| crystal | symmetry | case | functional | remark | result | expt. |
|---|---|---|---|---|---|---|
| La2 O5 Ti1 | Pnma, No. 62 | +2% biaxial strain parallel to (010), zero out-of-plane strain | SevenNet-0 (machine-learned potential) | - | energy difference ΔE with respect to the unstrained lattice 8.338 meV atom⁻¹; direction-averaged in-plane stress σ_ip (positive for tension) 3.964 GPa | - |
| ScAlO3 | R3c | +0.8% biaxial strain in the (0001) plane | rigid-ion Morse (force field) | - | mean atomic volume 10 Å³ per atom | unstrained ScAlO3 (Pnma): volume 9.30 Å³/atom (283 K, diffraction) |
| Al1 Hg1 O8 W2 | C2/c, No. 15 | - | DFT-PBE | - | DOS within ~0.4 eV of E_F 0.248 states/eV per atom | - |
| Al1 Cu1 Pt2 | P4/mmm, No. 123 | ε_[110] = +3%, uniaxial | TPSS | - | DOS within ~0.2 eV of E_F 0.173 states/eV per atom; average electron speed at the Fermi level 6.523 10⁵ m/s | - |
| ZrN (zirconium mononitride) | P6₃/mmc, No. 194 | - | DFT-PBE | - | mean atomic volume 12 Å³ per atom | ZrN (Fm-3m): volume 11.99 Å³/atom (diffraction) |
| Al1 As2 B3 N6 | P3m1, No. 156 | at 2 GPa | PBE+D3(BJ) | - | cell length a 2.660 Å; c lattice constant 20.30 Å; density 3.915 g/cm^3; average nearest-neighbor distance ⟨d_NN⟩ 1.715 Å; distance from arsenic to the closest atom in its first coordination shell 1.860 Å; longest As bond length in the first coordination shell 2.010 Å | - |
| Ag2 Nb8 O21 | C2/m, No. 12 | - | DFT-r2SCAN | doubtful: the result may have an error that comes from the set-up or the analysis | average distance from the Nb site to its first coordination shell 2.045 Å | - |
| P-gold monobromide | - | - | GLLB-SC | - | directionally averaged hole effective mass (harmonic mean) 0.742 m0 | - |
| Br1 Cl1 N2 Th2 | P2₁/m, No. 11 | +3% isotropic strain within the (001) plane | r²SCAN+rVV10 | - | mean atomic volume 21 Å³ per atom | - |
| ordered Ge₀.₈Si₀.₂ | Imma, No. 74 | -1% isotropic strain within the (010) plane | DFT-PBEsol | - | energy difference ΔE with respect to the unstrained lattice 2.393 meV atom⁻¹; direction-averaged in-plane stress σ_ip (positive for tension) -1.734 GPa | - |
| S2 Te2 W1 Zr1 | Pm, No. 6 | - | r²SCAN+rVV10 | doubtful: it includes the strain energy of another functional's geometry | formation energy -0.8 eV per atom | - |
| ordered Si₁.₅Ge₀.₅C | P3m1, No. 156 | - | GFN1-xTB (tight binding) | - | DOS within ~0.4 eV of E_F 0.281 states/eV per atom | - |
| Nb1 O10 Ta1 V2 | P4, No. 75 | - | SevenNet-0 (machine-learned potential) | without LO-TO splitting | ω_max(Γ) 943 cm⁻¹ | - |
| ZrSn2S6 | - | sheet | HSE06@PBE | - | calculated bandgap energy 1.9 eV | - |
| Mn2 Ni4 Si1 Zn1 | R3̄m, No. 166 | lattice fixed to that of Mn₂Ni₄HgSi | DFT-PBEsol | - | magnetic moment 1.0 μB/atom | - |
| orthorhombic Ba2SiO4 | Pnma | +1.5% biaxial strain in the (010) plane, other dimensions held | DFT-PBEsol | - | energy difference ΔE with respect to the unstrained lattice 3.452 meV atom⁻¹; direction-averaged in-plane stress σ_ip (positive for tension) 2.578 GPa | - |